Computed values

Calculations on Mg₃Hf₂TiIr₃Al₃ (Imm2) (+1.5% isotropic strain within the (001) plane) with r²SCAN yield a maximum first-shell Al–neighbour separation r_max of 3.245 Å and an ε⊥ (normal to the (001) plane) of -1.797 %.

With r²SCAN, we obtain for Cd₃HgSe₂STe (Cm) a lattice parameter b of 4.381 Å, a lattice parameter c of 7.553 Å, a mass density of 6.006 g/cm^3, an average distance from each atom to its closest neighbor of 2.633 Å, a β angle of the conventional unit cell of 117.8 deg and a min. Se–1NN distance of 2.649 Å.

Calculations on ScAu4Sn (F-43m) with HSE yield a heat of formation of -0.3 eV/atom.

Calculations on In₂GaAlSb₃As (P1) with r²SCAN+SOC (remark: doubtful: it includes the strain energy of another functional's geometry) yield a heat of formation of -0.3 eV/atom.

Calculations on rock-salt GaN (Fm3̄m) (uniaxial [001] strain of +2%) with r²SCAN yield a strain energy per atom of 2.837 meV per atom and a uniaxial stress (tension positive) of 4.696 GPa.

Calculations on wurtzite BP (P6₃mc) (+1.6% strain along [112̄0], no Poisson relaxation) with GFN1-xTB (tight binding) yield a lowest zone-centre optic mode frequency (negative when imaginary) of 191.1 cm⁻¹.

Calculations on Gd₃ScC (Pm3̄m) (fixed Gd₃ScO cell) with r²SCAN yield a calculated band gap of 0.0 eV.

Calculations on WTaGeSi3 (Amm2) with PET-MAD-S 1.6 (machine-learned potential) yield a volume of 14 Å³/atom.

Calculations on Pb₄S₃Te (C2/m) with evGW0@r²SCAN yield a calculated band gap of 0.9 eV.

Calculations on LaGe (P2₁/m) with HISS yield a calculated band gap of 0.0 eV. In experiments on LaGe (Pnma), the band gap is 0 eV (metallic, no gap).

Calculations on β-BeO (uniaxial [100] strain of +3%) with DFT-LDA yield a volume of 7 Å³/atom. Measurements on unstrained BeO (P42/mnm) find a volume of 6.97 Å³/atom (diffraction).

Calculations on AuInSn (P63mc) with PET-OMat-S (machine-learned potential) yield a G_VRH of 7.45 GPa, a modulus of elasticity (Hill average) of 21.22 GPa, a C11 of 61.88 GPa, a C12 of 50.03 GPa, a C13 of 42.42 GPa and a C33 of 45.67 GPa.

Calculations on RhZnAl₄ (I4₁/amd) with GGA-PBEsol yield a bulk resistivity at room temperature of 10 μΩ-cm.

With PET-OMat-S (machine-learned potential), we obtain for RhNiZn₂ (P4/mmm) a volume of 13 Å³/atom.

Calculations on RhPtNiAl₃ (P3m1) (-1.5% isotropic strain within the (0001) plane) with HSE yield a calculated band gap of 0.0 eV.

Calculations on NbRh3 (Pm-3m) with HSE yield a density of states within about 0.4 eV of the Fermi energy of 0.398 states/eV per atom.